{"formula": "δ-GaSe", "sg": "P63mc", "case": "+2% uniaxial strain along [1-100]", "observed": "unstrained GaSe (P63mc): volume 24.41 Å³/atom (diffraction)", "xc": "rVV10", "mean atomic volume [Å³/atom]": 26.0}
{"formula": "FeIr2Rh", "sg": "I-4m2, tetragonal", "case": "at p = 4 GPa", "xc": "LAK", "net magnetic moment μ [μB per atom]": 0.95}
{"formula": "Ga4MgO7", "sg": "C2/c, monoclinic", "case": "at p = 6 GPa", "xc": "DFT (r2SCAN)", "minimum optical phonon frequency ω_min at the Γ point (imaginary modes negative) [cm^-1]": 60.89, "⟨ε_∞⟩": 3.210, "orientationally averaged refractive index in the long-wavelength limit": 1.792}
{"formula": "CuAu-I-type IrMn", "case": "+1.5% strain applied along the [001] axis", "xc": "vdW-DF-C09", "density of electronic states g(E) within roughly 0.4 eV on either side of the Fermi level [states/eV per atom]": 1.106, "largest local magnetic moment (spin contribution) [μB]": 2.533}
{"formula": "CrIrZr2", "sg": "Cmmm, orthorhombic", "xc": "PET-OMat-S (machine-learned potential)", "Γ-point frequency of the computational cell's topmost phonon branch [cm^-1]": 218.9}
{"formula": "SnTi2", "sg": "I4/mmm, tetragonal", "xc": "rev-vdW-DF2", "density of electronic states g(E) within roughly 0.2 eV on either side of the Fermi level [states/eV per atom]": 1.175, "Fermi velocity averaged over the Fermi surface [10⁵ m/s]": 1.941}
{"formula": "ordered TiRh2Si0.5Ge0.5", "sg": "Cmmm, orthorhombic", "case": "(001)-plane biaxial strain: +0.75%", "xc": "DFT (PBEsol)", "longest Si bond length in the first coordination shell [angstrom]": 2.794, "relative change in the (001) interplanar spacing [%]": -0.424}
{"formula": "NbPd3Zn2", "sg": "P4/mmm, tetragonal", "xc": "DFT (PBEsol)", "compression modulus [GPa]": 183}
{"formula": "Hf2NZr", "sg": "Immm, orthorhombic", "case": "cell parameters taken from Hf2TiN", "xc": "DFT (r2SCAN)", "average nearest-neighbor distance [angstrom]": 2.145, "Zr-site bond length averaged over the 2 nearest neighbours [angstrom]": 2.044}
{"formula": "hcp In", "xc": "PET-OMat-S (machine-learned potential)", "remark": "without LO-TO splitting", "top zone-centre optical mode [cm^-1]": 100}
{"formula": "Mg2Ni2Y", "sg": "I4/mmm, tetragonal", "xc": "PET-OMat-S (machine-learned potential)", "G_Hill [GPa]": 23.05, "Young's modulus (Voigt–Reuss–Hill average) [GPa]": 62.39, "elastic stiffness c11 [GPa]": 86.81, "elastic stiffness c12 [GPa]": 64.18, "elastic stiffness c13 [GPa]": 55.98, "elastic stiffness c33 [GPa]": 116.2}
{"formula": "Ag2CdTe4Zr", "sg": "I-42m, tetragonal", "xc": "DFT (PBEsol)", "remark": "without LO-TO splitting", "top zone-centre optical mode [cm^-1]": 217}